Computed values

formula, space group, system, theory, remark, result, measured
Sr3Si2As4, C2/c, -, HSE06, -, calculated band-gap energy 1.5 eV, -
Mg5In3, Fmmm, (110) surface, r²SCAN, -, electron work function 3.8 eV, -
Zr5Ga2C3, R-3m, (01-12) slab, r²SCAN, -, surface energy γ 1.8 J/m2, -
Cu3Au-type VPt3, -, -, r²SCAN, -, maximum local magnetic moment 1.69 μ_B; volume magnetization μ0M 0.27 T; magnitude of the spin polarization at the Fermi level 62 %; energetic preference for ferromagnetism over the lowest-lying alternative ordering 40.9 meV per magnetic atom, "saturation moment per atom 0.0253 μB (Cu3Au type, atomically ordered); VPt3 (phase not stated): ordered moment 1 μB (for V, 1.7 K, atomically ordered)"
Cs2RbAu3As2, R-3m, -, HSE06, -, calculated band-gap energy 1.8 eV, -
spinel MnCr2S4, Fd-3m, -, r²SCAN, -, mean atomic volume 18 Å³/atom, volume 18.45 Å³/atom (diffraction)
Pd6Au5Ge, Immm, -, r²SCAN, -, compression modulus 161 GPa, -
SrCaO2, P4/mmm, -, derived from diffusion Monte Carlo on cohesion (with LDA's fixed nodes) and from the RPA on formation and cohesion (on r2SCAN's orbitals), -, amount by which the random phase approximation underestimates the cohesive energy 0.21 eV per atom, -
MgSiO3, P-1, -, G0W0 with the Bethe-Salpeter equation (from r2SCAN), -, calculated Eg^opt (G0W0+BSE) 7.14 eV; lowest direct exciton energy (G0W0+BSE) 7.17 eV; calculated excitonic binding energy entering the optical bandgap 0.70 eV, "MgSiO3 (enstatite, Pbca): band gap 8.8 eV (300 K, normal-incidence specular reflectance)"
CoCrO4, Cmcm, (112) slab, r²SCAN, -, valence band maximum below the vacuum level 6.7 eV, -
MnPd4, I4/m, -, r²SCAN, -, shear modulus μ 53 GPa; Young's modulus 144 GPa, -
Fe3Si2O8, P21/c, -, "PBEsol+DMFT at 600 K, paramagnetic", probably too wide, calculated energy gap of the paramagnetic state from dynamical mean-field theory 4.4 eV, -